1. Cd2Zn3S5 (space group C2), Hg substituting for Zn (site 2 of 2), 1 in 9: HSE06 calculated max. energy gap near E_F 2.488 eV, calculated HOMO-LUMO energy gap ΔE_HL 2.488 eV
2. ordered MoS0.75Se0.75Te0.5 (space group Cm), point defect Va_{S}[0] (site 3 of 3), periodic cell with 24 atoms: M06-SX calculated max. energy gap near E_F 0.483 eV, calculated HOMO-LUMO energy gap ΔE_HL 0.483 eV
3. SrSn2Se3 (space group P-3m1), neutral Se vacancy (next to 6 Sn), 24-atom cell: r2SCANh calculated max. energy gap near E_F 1.213 eV, calculated HOMO-LUMO energy gap ΔE_HL 1.213 eV
4. Mg3Cd2Zn3O8 (space group Pm), neutral O vacancy (site 5 of 8), 32-atom cell: r2SCAN+D3(BJ)-ATM calculated max. energy gap near E_F 2.052 eV, calculated HOMO-LUMO energy gap ΔE_HL 2.052 eV
5. ZnPS3 (space group R-3), point defect Se_{S}, substitution level 1/24: TASK calculated max. energy gap near E_F 3.338 eV, calculated HOMO-LUMO energy gap ΔE_HL 3.338 eV; vs measured: undoped ZnPS3 (C2/m): band gap 3.5 eV
6. GaAl5P3Sb3 (space group Pm): PBEsol calculated max. energy gap near E_F 0.388 eV, calculated HOMO-LUMO energy gap ΔE_HL 0.388 eV
7. K2H2AlOF5 (space group Cmcm): DD-r2SCANH calculated max. energy gap near E_F 11.94 eV, calculated HOMO-LUMO energy gap ΔE_HL 11.94 eV
8. Ruddlesden-Popper Sr2TiO4 (space group I4/mmm), Sc substituting for Sr, 1 in 10: PBEsol calculated max. energy gap near E_F 2.423 eV, calculated HOMO-LUMO energy gap ΔE_HL 0.000 eV; vs measured: undoped Sr2TiO4 (Ruddlesden-Popper n=1 layered perovskite, tetragonal, I4/mmm): band gap 3.33 eV (powder, UV-Vis diffuse reflectance)